At the r2SCAN+rVV10 level, PbI2 (space group P21/c) shows a frequency of the lowest-lying optical mode of 26 cm^-1 and a maximum phonon frequency ω_max of 119 cm^-1.

According to r2SCAN+rVV10, Ag2Se (space group R-3m) has a crystal density of 6.64 g cm⁻³, a cohesion energy of 2.89 eV atom⁻¹ and an electronic DOS g(EF) of 0.029 per eV per atom. In experiments on Ag2Se (P212121), the cohesive energy is 2.91 eV per atom (heats of formation). In experiments on Ag2Se (orthorhombic, P212121), the density is 8.2 g/cm³.

According to r2SCAN+rVV10, F3LiRa (space group P63/mmc) has a theoretical minimum direct band gap of 8.07 eV.

At the DFT-r2SCAN level, Fe2MnSi (space group Fm-3m) shows a crystal density of 7.49 g cm⁻³, a cohesion energy of 4.49 eV atom⁻¹ and an electronic DOS g(EF) of 0.58 per eV per atom.

According to r2SCAN+rVV10, Na2BaSbH (space group P4/mmm) has an E_form of -0.7 eV atom⁻¹.

According to DFT-r2SCAN, AgAsCa (space group P-62m) has an E_form of -0.9 eV atom⁻¹.

According to DFT-HSE06, C2MgO6Pb (space group R32) has a theoretical band gap of 5.5 eV.

At the DD-r2SCANH with spin-orbit coupling level, BaGaGeH (space group P3m1) shows an offset of the lowest direct gap above the band gap computed with DD-r²SCANH of 0.00 eV.

At the DFT-r2SCAN level, Rb2Na2Au2Te5 (space group Imm2) shows a crystal density of 5.72 g cm⁻³, a decomposition energy (negative if stable) of 40 meV per atom, a cohesion energy of 2.71 eV atom⁻¹ and an electronic DOS g(EF) of 0.04 per eV per atom.

According to r2SCAN+rVV10, Br4HgTl2 (space group P4/mmm) (remark: without LO-TO splitting) has an ω_max(Γ) of 200 cm^-1.

According to r2SCAN+rVV10, Hg7Sb2 (space group R-3m) has a crystal density of 11.78 g cm⁻³, a cohesion energy of 1.13 eV atom⁻¹ and an electronic DOS g(EF) of 0.358 per eV per atom.

According to DFT-PBEsol, AlY2 (space group Pnma) has a theoretical band gap of 0.0 eV.

According to AMSET in r2SCAN, O5SrZn4 (space group Amm2) (temperature: 300, carriers: electrons, doping: 19) has an electron mobility at 300 K (AMSET) of 139 cm²/Vs, an n-type Seebeck coefficient S (10¹⁹ cm⁻³, 300 K, AMSET) of -127 μV/K and an n-type PF_max at 300 K calculated with AMSET of 3.4 μW/(cm K²).

At the DFT-HSE06 level, Br6GeMgRb2 (space group P-3m1) shows a theoretical band gap of 3.9 eV.

At the r2SCAN+rVV10 level, In3Se4 (space group R-3m) shows a magnetization M of 0.0 μB per atom.

According to DD-r2SCANH with spin-orbit coupling, K2OsNCl5 (space group Pnma) has a theoretical band gap of 4.8 eV.

According to vdW-DF-cx, Br2NbSe2 (space group C2/m) has a crystal density of 5.40 g cm⁻³ and a decomposition energy (negative if stable) of -14 meV per atom.

At the DFT-r2SCAN level, B2TaW (space group Amm2) (wavelength: 633, thickness: 10) shows a minimum ħω_p over polarizations of 5.72 eV, a R at 633 nm of 58 %, a LSPR quality factor −ε′/ε″ (λ = 633 nm) of 0.27, a L* of 78, a color coordinate a* of 1 and a b* component in CIE L*a*b* color space of 6.

At the DFT-HSE06 level, Ba2Pt2S (space group R-3m) shows a mean atomic volume of 28 A^3/atom.

At the r2SCAN+rVV10 level, B3F12K2Na (space group P213) shows a static relative permittivity of 4.

At the DFT-PBEsol level, AlAsO4 (space group Cmmm) (compare: structure) shows a V_PBEsol of 9.04 A^3/atom and a PBEsol formation energy of -2.051 eV atom⁻¹. Experimentally, AlAsO4 (P3121) has a volume of 13.66 Å³/atom (diffraction) and a formation enthalpy of -1431.1 kJ/mol, or -2.4721 eV/atom (298.15 K).

According to r2SCAN+rVV10, BiTl (space group Pm-3m) has a crystal density of 11.44 g cm⁻³, a cohesion energy of 2.35 eV atom⁻¹ and an electronic DOS g(EF) of 0.558 per eV per atom.

At the r2SCAN+rVV10 level, HgLi2Sn (space group Fm-3m) shows a mean atomic volume of 18 A^3/atom.

According to r2SCAN+rVV10, AgScSe2 (space group R-3m) has a crystal density of 5.95 g cm⁻³, a decomposition energy (negative if stable) of 38 meV per atom and a cohesion energy of 4.44 eV atom⁻¹. Experimentally, AgScSe2 (orthorhombic, AgErSe2 type, P212121) has a density of 5.33 g/cm³ (X-ray density).

According to a learned potential, which relaxed it where DFT didn't, CsTl7 (space group R-3m) has a MLIP equilibrium volume V0 of 32.30 A^3/atom, a MLIP formation energy of the MLIP-relaxed structure of -0.016 eV atom⁻¹ and an energy above hull after MLIP-only relaxation of 51 meV per atom.

According to DFT-HSE06, BrLuS (space group Pmmn) has a theoretical band gap of 3.8 eV.

At the DFT-HSE06 level, B2BeLiN3 (space group Cmcm) shows a theoretical minimum direct band gap of 4.79 eV.

At the r2SCAN, for the best-conducting or the mean polarisation level, SbYZr (space group I4/mmm) shows an Epl of the lowest plasmon mode (best-conducting or average polarization) of 15.90 eV.

At the DFT-r2SCAN level, BrSbSe (space group Pnma) shows an ion-clamped dielectric constant of 8.17.

According to r2SCAN's bands with HSE06's correction to the gap (without spin-orbit coupling), I2Pt (space group P21/c) (temperature: 300, doping: 18) has a theoretical E_CBM − E_VBM of the bands used (negative for an overlap) of 1.54 eV.

At the DFT-PBEsol level, In5La3Pd (space group P-62m) shows a ρph(300 K) along the most conductive axis of 62.96 μΩ·cm, a ratio of the largest to the smallest principal resistivity of 1.06, a Ziman resistivity ρe-ph at T = 77 K of 12.88 μΩ·cm, a temperature coefficient of resistivity (TCR) due to electron-phonon scattering at 300 K of 0.347 % per K, a Drude relaxation time at 300 K of 17.8 fs and a plasma frequency (PBEsol) of 2.05 eV.

According to DFT-HSE06, Ba3In2N4 (space group C2/c) has a theoretical band gap of 2.0 eV.